Simulation summary

Within MS2, MoRu2IrO8 (molybdenum ruthenium iridium oxide) (Pm, monoclinic) (remark: doubtful: it includes the strain energy of another functional's geometry) is found to have an E_form of -1.33 eV per atom.
Within PBEsol, a neutral Se-on-C antisite defect (Se_C) in Zr2CSe (R-3m, rhombohedral) (simulation box of 28 atoms) is found to have an average outward displacement of the defect's nearest neighbors of 0.239 Å and a maximum host-atom displacement of 0.250 Å.
P substituting for Si (site 4 of 6) in GeSi3 (Cm) (16.7% P) was studied in r²SCAN, where its calculated HOMO-LUMO energy gap ΔEHL equals 0.000 eV.
Within PBEsol, the Co2SbAsSe2 (0 0 1) surface (P21, monoclinic) (17.4-Å-thick slab) is found to have an ionization energy of 4.80 eV.
Within PBE, the neutral As vacancy (V_As) (site 1 of 2) in Al2AsSb (Cm, monoclinic) (simulation box of 32 atoms) is found to have an average outward displacement of the defect's nearest neighbors of -0.186 Å and a maximum host-atom displacement of 0.893 Å.
Within r²SCAN, YCo2Au2As2 (Pm) is found to have a density of states N(E) averaged over approximately EF ± 0.4 eV of 0.541 states/eV per atom and a DOS spin polarization near EF of -39.18 %.
Within PBEsol, Pt2GeSi (Pm, monoclinic) is found to have a density of states N(E) averaged over approximately EF ± 0.4 eV of 0.262 states/eV per atom.
Ba2ZnCdO2Se2 (Pm, monoclinic) was studied in HSE03, where its calculated energy band gap equals 1.20 eV.
Sn3Ge4C3 (Cm, monoclinic) was studied in PBEsol (remark: doubtful), where its density of states N(E) averaged over approximately EF ± 0.4 eV equals 0.096 states/eV per atom.
Within WC, Na2SO4-V is found to have a calculated minimum direct energy gap of 5.545 eV.
cubic CsSnBr3 (Pm-3m) was studied in rSCAN, where its E_form equals -1.43 eV per atom.
A (001) slab of CaBr2 (calcium bromide) (about 11 Å thick, with strontium in place of the outermost calcium) was studied in HSE06, where its calculated energy band gap equals 5.09 eV.
In experiments on WS2 (tetralayer, P63/mmc), the optical gap is 1.49 eV (few layers, 4 layers, 300 K, photoluminescence). A 2D sheet of WS2 (tungsten sulfide) (Pmn21, orthorhombic) (2-layer stack) was studied in PBE+D3(BJ), where its calculated energy band gap equals 0.00 eV.
MgCd4ZnO6 (magnesium cadmium zinc oxide) (Cm, monoclinic) was studied in PBE, where its E_form equals -1.28 eV per atom.
Within PBE, intermetallic TaWMo2 (Fm-3m, cubic) (remark: without LO-TO splitting) is found to have an ω_max(Γ) of 229 cm^-1.
HfTiSbP (P63mc, hexagonal) was studied in PET-OMat-S (machine-learned potential), where its incompressibility equals 115 GPa.